Simulation summary

DD-r2SCANH predicts that FrInO2 (I-42d) (-2% axial strain in the [100] direction) has a computed E_g (direct) of 4.359 eV.
MVS gives Ag6AsPS8 (Pm) a computed energy band gap of 1.48 eV.
r2SCAN predicts that InAlB2P4 (Pmm2) (pressure: 2.5 GPa) has a lowest q = 0 optical phonon frequency ν_opt (minus sign if imaginary) of 90.43 cm-1.
PET-OMAD-S (machine-learned potential) predicts that scheelite zirconium germanate (ε_biax = -1.6% in the (100) plane) has a mean atomic volume of 10.2 Å³/atom. In experiments on unstrained ZrGeO4 (I41/a), the volume is 10.41 Å³/atom (diffraction).
PBEsol predicts that zinc silicon nitride (R-3m) (+1.5% axial strain along [0001] at fixed cross-section) has a computed E_g (direct) of 2.769 eV.
rVV10 predicts that ZrTeHBr (R3m) has a lowest q = 0 optical phonon frequency ν_opt (minus sign if imaginary) of 100.8 cm-1.
MACE-MPA-0 (machine-learned potential) predicts that TiMo3N4 (P-3m1) has a B_0 of 395 GPa.
HSE06+D3(BJ) gives GeSbTe3 (R-3) an E_f of -0.09 eV atom⁻¹.
rVV10 gives InAlS2 (Cm) an effective mass of electrons of 0.27 mₑ.
r2SCAN predicts that Mg2LaNbO6 (R3) has a computed E_g (direct) of 4.167 eV.
r2SCAN gives ZrHfZn4 (F-43m) (on the lattice of ZrTiZn4) a mean nearest-neighbour distance of 2.699 angstrom and an avg. NN distance at the Hf site (16 neighbors) of 3.027 angstrom.
optB88-vdW predicts that Ru2Rh (P63/mmc) has a DOS within ~0.2 eV of E_F of 0.996 states/eV per atom.
r2SCAN predicts that Ba3CaTe4 (Cmmm) (ε_biax = +1% in the (001) plane) has a lowest q = 0 optical phonon frequency ν_opt (minus sign if imaginary) of 44.32 cm-1, an average high-frequency dielectric constant of 5.456 and a zero-frequency electronic refractive index (directional average) of 2.336.
SCAN predicts that LaPtIrP2 (I-4m2) has a mean atomic volume of 17.6 Å³/atom.
PBEsol predicts that IrNiCuAl3 (P4mm) has an E_f of -0.61 eV atom⁻¹.
sX-LDA gives AgCuCdSnSe2S2 (P1) (remark: doubtful: it includes the strain energy of another functional's geometry) an E_mix (ref. AgCuCdSnSe4 and AgCuCdSnS4, both I-4) of 1.717 meV/atom.